DFT results

Formula & Space group & Case & Theory & Heat of formation [eV/atom] & experimental value \\
\hline
CsTaS₃ & Cmc2₁ & NM calculation & r²SCAN & -1.37 & - \\
VF3 & P21/c & - & r²SCAN & -3.24 & VF3 (R-3c): formation enthalpy -1297 kJ/mol (298.15 K) \\
K₂P₄O₁₁ & P1 & - & r²SCAN & -2.31 & - \\
(POBr₃)(Br₂) & P2₁/m & - & r2SCAN+D4 & -0.59 & - \\
CsNa3SiO4 & C2/c & - & r²SCAN & -2.22 & - \\
Li2SO4 & Cmcm & - & r²SCAN & -2.01 & Li2SO4 (P21/c): formation enthalpy -1436.4 kJ/mol (298.15 K, solution calorimetry) \\
LaRu3B2 & P6/mmm & - & PBE & -0.40 & - \\
CsKAu₂ & Fm3̄m & - & r2SCAN+rVV10 & -0.24 & - \\
Mn2NiAl & P4/mmm & - & PBE & -0.23 & - \\
NaMn₂P₂ & I4/mmm & - & r²SCAN & -0.62 & - \\
Eu₂Pd₆B & Fm3̄m & - & r²SCAN & -0.69 & - \\
TiSnS3 & P21/c & - & r2SCAN+rVV10 & -1.09 & - \\
LaNiH₄ & Cmcm & - & r²SCAN & -0.55 & - \\
TlAlTe2 & I-4m2 & - & r²SCAN & -0.49 & - \\
EuNi₄B & P6/mmm & - & r²SCAN & -0.29 & - \\
LiClO₄ & F4̄3m & - & PBE & -0.33 & LiClO4 (Pnma): formation enthalpy -381 kJ/mol, or -0.6581 eV/atom (298.15 K, evaluated thermochemical table) \\
K₂UTe₃ & C2/m & - & PBE & -0.95 & - \\
Li₂GeO₃ & P2₁/c & - & PBEsol & -2.00 & - \\
RbInSn₂Te₆ & P1 & - & r2SCAN+rVV10 & -0.45 & - \\
Cs₂NaP₇ & Cm & - & HSEsol & -0.38 & - \\
Na₄AuSb₂ & R3̄m & - & r2SCAN+rVV10 & -0.42 & - \\
KPF6 & R-3m & - & r2SCAN0 & -3.12 & KPF6 (phase not stated): formation enthalpy -2350.6 kJ/mol \\
LiBaBr₃ & P6̄2c & - & r²SCAN & -2.18 & - \\
YCo₂B₂C & I4/mmm & - & PBE & -0.45 & - \\
BeB₂O₄ & Cc & - & r²SCAN & -2.67 & - \\
B₂SeS & R3̄m & - & r²SCAN & -0.32 & - \\
KInAl2Se4 & I422 & - & r2SCAN+rVV10 & -1.04 & - \\
Ag2PSe3 & R-3 & - & optB86b-vdW & -0.03 & - \\
MnCuGa₄ & P4₂/mmc & - & r²SCAN & -0.12 & - \\
SiCH5Cl & Cmc21 & - & r2SCAN+D4 & -0.37 & - \\
LuTh₂SbO₄ & P4/mmm & - & r²SCAN & -3.40 & - \\
SrCu₃Mn₄O₁₂ & Im3̄ & - & r²SCAN & -1.79 & - \\